Calculations on hafnium cobalt zirconium silicide (Hf3Co2Zr2Si5) in Pmm2, No. 25 with r2SCAN yield a density of 7.276 g/cm³, a mean distance to the nearest neighbour of 2.448 Å, a lattice constant a of 3.880 Å, a lattice constant b of 8.010 Å, a lattice constant c of 7.169 Å and a mean distance from the Zr site to its 8 nearest neighbours of 2.952 Å.
With PBEsol, we obtain for copper oxide (Cu2O) in P42/mnm, No. 136 a volume of 11 Å³/atom. In experiments on Cu2O (Pn-3m), the volume is 12.97 Å³/atom (diffraction).
Calculations on α-CF4 in C2/c, No. 15 (under 1 GPa) with LDA yield a calculated smallest direct gap of 12.16 eV.
Calculations on Ag2MgS3SeZr in Pm, No. 6 with HSE06 (remark: doubtful: it includes the strain energy of another functional's geometry) yield a formation energy of -1.0 eV/atom.
Calculations on the Ir-Rh-In compound IrRh6In in P4/mmm, No. 123 with r2SCAN yield a density of states within about 0.2 eV of the Fermi level of 0.848 states/eV per atom.
With PBEsol, we obtain for ClO3RbU in P21/m, No. 11 (+3% strain along [100], no Poisson relaxation) an energy relative to the unstrained cell of 2.739 meV/atom and a uniaxial stress, positive in tension of 1.350 GPa.
Calculations on LaMoO4 in I41/a with PET-OMat-S (machine-learned potential) yield a volume of 15 Å³/atom.
Calculations on Cs2HfO3 in Cmce with DD-RSH-CAM yield a calculated smallest direct gap of 6.726 eV.
With r2SCAN, we obtain for the Co-Pt compound Co5Pt6 in Immm, No. 71 a density of states within about 0.4 eV of the Fermi level of 0.838 states/eV per atom, a spin polarisation near the Fermi level of -58.23 %, a shear modulus (Hill average) of 77.17 GPa, a Young's modulus (Hill average) of 205.0 GPa, a largest spin moment on one atom of 2.212 μB and a Poisson's ratio (Hill average) of 0.328.
Calculations on LiMnO4 in Cmcm with r2SCAN yield a calculated smallest direct gap of 1.613 eV.
With HSE06+D3, we obtain for CSe2 in P42/mnm, No. 136 (under 0.5 GPa) a calculated band gap of 3.0 eV.
Calculations on Hf2ZrN2 in R3m (at 2.5 GPa) with r2SCAN yield a density of states within about 0.2 eV of the Fermi level of 0.299 states/eV per atom.